compound & symmetry & system & expt. & functional & remark & result \\
\hline
SiO$_{2}$ & P3$_{1}$21, no. 152 & +1.2% biaxial strain in the (0001) plane & unstrained SiO2 (P3221): highest zone-centre phonon = 1157 cm⁻¹ (1.5 K, infrared reflectivity fit) & DFT-PBEsol & without LO-TO splitting & ω$_{max}$(Γ) 1137 cm⁻¹ \\
WSeTe & - & two-dimensional (2D) nanosheet, +2% biaxial strain in its plane & - & DFT-PBEsol & - & frequency of the lowest Γ-point optical mode (negative values denote imaginary frequencies) 138.8 cm⁻¹ \\
Ru$_{2}$AuGa & P4/mmm, no. 123 & - & - & vdW-DF-cx & - & DOS near E$_{F}$ (about ±0.2 eV) 1.227 states/eV per atom; mean Fermi velocity ⟨v$_{F}$⟩ 3.263 10⁵ m/s \\
KInClBr & P4mm, no. 99 & +1% biaxial strain in the (100) plane & - & DFT-PBEsol & - & c 7.770 Å; volumetric mass density 3.952 g/cm³; average distance from each atom to its closest neighbor 3.255 Å; minimum first-shell distance around In 3.319 Å; largest In–ligand distance in the first coordination shell 4.054 Å; out-of-plane strain ε$_{⊥}$ for the (100) orientation -0.575 % \\
Ruddlesden-Popper Sr2TiO4 & I4/mmm & -2% biaxial strain in the (110) plane & - & DFT-PBE & - & strain energy 9.795 meV per atom; average in-plane stress (tensile positive) -5.616 GPa \\
defect chalcopyrite ZnIn$_{2}$Te$_{4}$ & - & +0.5% biaxial strain in the (001) plane & unstrained ZnIn2Te4 (I-4): smallest direct gap = 1.87 eV (reflectivity) & DFT (LDA) & - & computed min. direct gap 0.837 eV \\
Si$_{7}$C & P-43m, no. 215 & - & - & DFT (LDA) & - & average volume per atom 16.7 A^3/atom \\
In$_{3}$GaP$_{3}$As & Imm2, no. 44 & Imm2 order with 42% unlike pairs & - & DFT-PBE & - & average volume per atom 25.8 A^3/atom \\